AlAuEr (space group F-43m) by r2SCAN => net magnetic moment 1.12 μB per atom
AlCuO6Ti2 (space group R3), under uniaxial strain of -1% in the [1-100] direction by r2SCAN => calculated band gap 1.09 eV
Cu2NiS8Ti3 (space group R-3m), +1.6% (0001) biaxial strain by PBE => net magnetic moment 0.11 μB per atom
Ga2S2Te (space group I41md), +2.4% (001) biaxial strain by LDA (remark: doubtful) => hole mass (harmonic mean over directions) 1.825 m_e
BaSrTi2O6 (space group Amm2), +1.5% uniaxial strain along [001], other dimensions held by LDA => calculated smallest direct gap 2.233 eV [experiment: BaSrTi2O6 (alloy, Pm-3m): smallest direct gap 3.96 eV (film, optical transmittance)]
GaInN3Sc (space group Imm2), -1.2% (001) biaxial strain by B3LYP => calculated smallest direct gap 2.983 eV
ordered Cd0.2Zn0.8S0.8Se0.2 (space group R3m), uniaxial ε_[11-20] = -3.6%, ε⊥ = 0 by Stillinger-Weber (force field) => energy relative to the unstrained cell 10.71 meV/atom, uniaxial stress, positive in tension -4.648 GPa
ordered Sn0.5Ge0.5Se0.5S1.5 (space group P1), under uniaxial strain of -1.5% in the [001] direction by r2SCANh => calculated band gap 2.81 eV
CSi (space group C2/m) by PET-OMat-S (machine-learned potential) => formation energy 0.46 eV per atom [experiment: CSi (phase not stated): formation enthalpy -0.3383 eV/atom (298.15 K)]
Ta2Nb3N5 (space group P-6m2), +1.2% biaxial strain in the (0001) plane by PBEsol => strain normal to the (0001) plane -0.434 %
BeCl2 (space group Ibam), in the unit cell of BeBr2 by MACE-MPA-0+D3(BJ) (machine-learned potential) => lowest optical phonon at the zone centre (negative if imaginary) 47.81 cm⁻¹
Al6N5P (space group Cm), on the lattice of Ga6N5P by PBE => mean distance to the nearest neighbour 1.991 Å, mean distance from the Al site to its 4 nearest neighbours 2.047 Å